First-principles data

Co4GeSi3 in R3, +2% uniaxial strain along [11-20] by LDA -> energy relative to the unstrained structure 3.862 meV/atom, applied uniaxial stress (σ > 0 for tension) 5.753 GPa
cubic PbSn intermetallic in F-43m by MS2 -> DOS within ~0.2 eV of EF 0.178 states/eV per atom, average Fermi velocity 8.066 10⁵ m/s
Cd2SSe in P-6m2, +2.4% biaxial strain in the (0001) plane by PBEsol+D3(BJ) -> lowest q = 0 optical phonon frequency ν_opt (minus sign if imaginary) 63.32 cm-1
Hf2Ti3N5 in C2/m, -0.8% biaxial strain in the (001) plane by WC -> volume per atom 10.2 Å^3/atom
Na3Tl3FeO4 in P63mc by PBE+U -> heat of formation -1.15 eV/atom
trigonal Mo2SSe2Te in P3m1, +1.5% biaxial strain in the (0001) plane by LDA (remark: without LO-TO splitting) -> highest-frequency Γ mode without LO–TO splitting 418 cm-1
orthorhombic ZrTi2TaVN5 in Imm2, -4.5% uniaxial strain along [001] by PBE -> lattice parameter a 3.147 Å, b 4.371 Å, cell parameter along the c axis 14.65 Å, crystallographic density Dx 8.058 g/cm3, mean distance to the closest neighbouring atom 2.127 Å, min. Ta–1NN distance 2.138 Å
monoclinic tin molybdenum selenide SnMoSe4 in P2/m by LDA -> DOS within ~0.2 eV of EF 0.550 states/eV per atom
chalcopyrite CuGaS2, started as I-42d by PBE -> lattice parameter a 5.373 Å, cell parameter along the c axis 10.64 Å, crystallographic density Dx 4.270 g/cm3, mean distance to the closest neighbouring atom 2.316 Å, min. NN distance for Cu 2.314 Å [experiment: a = 5.36 Å (298 K), density = 4.35 g/cm³ (chalcopyrite)]
cubic perovskite CsCaF3 in Pm-3m, +3% biaxial strain in the (001) plane by GW (G0W0@PBE) -> computed E_gap 9.88 eV
cubic lutetium mercury sulfide Lu2HgS4 in Fd-3m by MACE-MPA-0 (machine-learned potential) -> Voigt–Reuss–Hill shear modulus 20.56 GPa, Young's modulus (Voigt–Reuss–Hill average) 55.38 GPa, elastic stiffness constant C11 78.44 GPa, elastic stiffness constant C12 51.02 GPa, elastic stiffness constant C44 26.99 GPa, Poisson's ratio (Hill) 0.347
orthorhombic TaRuIrCo intermetallic in Pmmm, -1% biaxial strain in the (100) plane by PBEsol -> volume per atom 13.5 Å^3/atom
2H-WSSe in P6_3mc, +3.6% shear strain between [0001] and [11-20] by PBE+D3(BJ) -> lowest q = 0 optical phonon frequency ν_opt (minus sign if imaginary) 24.62 cm-1, average high-frequency dielectric constant 12.47, static refractive index n(0) averaged over directions 3.531
tetragonal Cu2Co3Ni3 intermetallic in P4mm by PBEsol -> DOS within ~0.2 eV of EF 1.202 states/eV per atom, spin polarisation in the vicinity of the Fermi level -70.31 %, maximum local spin moment 1.671 μB
orthorhombic hafnium zirconium oxide HfZr3O8 in Pmm2, -1% biaxial strain in the (100) plane by PET-OMat-S (machine-learned potential) -> energy relative to the unstrained structure 1.965 meV/atom, ⟨σ∥⟩ (tension positive) -2.801 GPa
moissanite-6H (SiC), started as P63mc (form 2) by PBE+D3(BJ) (remark: doubtful: it includes the strain energy of another functional's geometry) -> relative energy vs. the P3m1 polymorph -0.26 meV/atom
orthorhombic Ta2AgAl intermetallic in Pmmm by PBEsol -> DOS within ~0.2 eV of EF 0.627 states/eV per atom
β-Si3N4 in P63/m by revPBE+D3(BJ) (remark: doubtful: it includes the strain energy of another functional's geometry) -> heat of formation -1.18 eV/atom [experiment: formation enthalpy = -1.226 eV/atom (powder, 298.15 K, fluorine combustion calorimetry)]
orthorhombic lithium niobium oxide LiNbO3 in Pna2_1, +2.4% biaxial strain in the (001) plane by rSCAN (remark: doubtful: it includes the strain energy of another functional's geometry) -> energy relative to the unstrained structure 8.023 meV/atom
trigonal Hg2Zn6S7Se in P3m1, -1% biaxial strain in the (11-20) plane by PBE -> mh* (harmonic average over directions) 0.499 m_0, energy relative to the unstrained structure 1.773 meV/atom, ⟨σ∥⟩ (tension positive) -1.090 GPa
trigonal tantalum tin selenide TaSn2Se6 in P-3m1, +2% biaxial strain in the (0001) plane by PBE+D3(BJ) -> perpendicular strain ε⊥ along the (0001) normal -1.480 %
rhombohedral hafnium zirconium nitride Hf3Zr2N5 in R-3m by PBEsol -> DOS within ~0.2 eV of EF 0.322 states/eV per atom
orthorhombic tungsten molybdenum nitride W5MoN6 in Imm2, +4.5% biaxial strain in the (001) plane by PET-OMAD-S (machine-learned potential) -> energy relative to the unstrained structure 75.95 meV/atom, ⟨σ∥⟩ (tension positive) 26.49 GPa
trigonal mercury zinc sulfide HgZnS2 in P3m1 by GLLB-SC -> average electron effective mass 0.11 m_0
monoclinic Na2HPO4 in P2_1, -1% uniaxial strain along [010] by PET-OMat-S (machine-learned potential) -> volume per atom 11.9 Å^3/atom
tetragonal Sb2OTe2 in P4/nmm by PBE+D3(BJ) -> lattice parameter a 4.111 Å, cell parameter along the c axis 15.21 Å, crystallographic density Dx 6.652 g/cm3, mean distance to the closest neighbouring atom 2.648 Å
α-Ga2O3 in R-3c, -2% uniaxial strain along [0001] by r2SCAN -> computed E_gap 3.46 eV [experiment: unstrained Ga2O3 (α, corundum, R-3c): band gap = 5.1 eV]
cubic Fe in Fm-3m by LDA (remark: doubtful) -> elastic stiffness constant C44 282.9 GPa, Poisson's ratio (Hill) 0.252, longitudinal sound speed in the polycrystalline material 8.046 km/s, speed of sound (shear waves, polycrystal) 4.633 km/s, elastic Debye temperature θD 718.9 K [experiment: Fe (Im-3m): transverse speed of sound = 3224 m/s (293 K, soft iron); Fe (phase not stated): longitudinal speed of sound = 5950 m/s (polycrystal, 293 K, isotropic, unbounded solid); Fe (α, Im-3m): Debye temperature = 470 K; Fe (α, bcc, Im-3m): Poisson's ratio = 0.28]
trigonal tantalum ruthenium nitride TaRu3N4 in P-3m1, on the lattice of TaMo3N4 by RPBE -> DOS within ~0.2 eV of EF 0.863 states/eV per atom
Sr2HfTiO6 in P4mm by r2SCAN (remark: doubtful: it includes the strain energy of another functional's geometry) -> relative energy vs. the P4/mmm polymorph 0.68 meV/atom
monoclinic magnesium zirconium oxide MgZrO3 in Cm by r2SCAN -> lattice parameter a 15.07 Å, b 3.211 Å, cell parameter along the c axis 7.703 Å, crystallographic density Dx 4.504 g/cm3, mean distance to the closest neighbouring atom 2.018 Å, conventional-cell β 104.0 °
monoclinic lithium hafnium oxide Li6Hf2O7 in C2/c, +2.4% uniaxial strain along [100] by PBE -> lattice parameter a 10.68 Å, b 5.944 Å, cell parameter along the c axis 10.14 Å, crystallographic density Dx 5.360 g/cm3, mean distance to the closest neighbouring atom 2.009 Å, min. Hf–1NN distance 2.033 Å [experiment: Li6Hf2O7 (C2/c): a = 10.416, b = 5.968, c = 10.159 Å (powder X-ray diffraction, on the paper's own axes)]